ZnCdSr₂O₂S₂ (#156); rVV10; bulk modulus: 64 GPa
Ga (R-3m); r²SCAN (remark: doubtful); average vF: 13.53 10⁵ m/s
C8H12N4 (P-1), at 1 GPa; rVV10 (remark: without LO-TO splitting); top zone-centre optical mode: 3086 cm^-1
Al₇P₂N₃Sb₂ (#8); LDA (remark: doubtful: it includes the strain energy of another functional's geometry); formation energy: -0.71 eV atom⁻¹
CaBa₂S₃ (#164); LDA; formation energy: -2.22 eV atom⁻¹
Cd₆Se₅S (#189); r²SCAN; density: 6.655 g/cm^3; ⟨dNN⟩: 2.801 Å; unit-cell edge length a: 6.917 Å; lattice parameter c: 6.631 Å; mean distance d_avg of the 6 nearest atoms from the Cd site: 2.841 Å
Co₂ScC (#180), under 10 GPa; PBEsol+DMFT; largest lasting magnetic moment of any d shell in the paramagnetic regime: 0.189 μ_B; largest instantaneous d-electron local moment: 1.414 μ_B; effective mass enhancement: 1.373
CrRhNi2 (F222), +1.2% biaxial strain in the (001) plane; PBEsol (remark: doubtful: it relaxed to a cell whose proportions differ from the given one's by over 8%); net magnetization: 0.00 μ_B/atom
Hf4MoSe5Te5 (P3m1); r2SCAN+rVV10; cell volume per atom: 26.9 Å³ per atom
Ag₂AlNaCl₆ (#146), under 6 GPa; HSE06; electron band mass: 0.36 m0
Ca₃SiO (#62); HSE06; calculated Eg^dir: 0.651 eV [experiment: band gap 0.87 eV (powder, diffuse reflectance)]
Zn₂Ir₄TiHf (#119); r²SCAN; cell volume per atom: 14.8 Å³ per atom
MnBaO₂ (#152); HSE06; density: 5.258 g/cm^3; ⟨dNN⟩: 2.162 Å; unit-cell edge length a: 5.957 Å; lattice parameter c: 6.913 Å; mean distance d_avg of the 4 nearest atoms from the Mn site: 2.036 Å
TlScF6 (R-3); PBEsol; C33: 44.67 GPa; C44: 26.25 GPa; Poisson's ratio (Voigt–Reuss–Hill average): -0.001; aggregate compressional wave velocity VP: 2.660 km/s; polycrystalline shear wave velocity: 1.881 km/s; θD^el: 239.2 K
SnZr₃Se₆Te₂ (#1), under 1 GPa; LDA; density of states within about 0.4 eV of the Fermi energy: 0.291 states/eV per atom
Y₂AsPO₆ (#160); MACE-MPA-0+D3(BJ) (machine-learned potential); C44: 19.89 GPa; Poisson's ratio (Voigt–Reuss–Hill average): 0.388; aggregate compressional wave velocity VP: 5.296 km/s; polycrystalline shear wave velocity: 2.262 km/s; θD^el: 294.4 K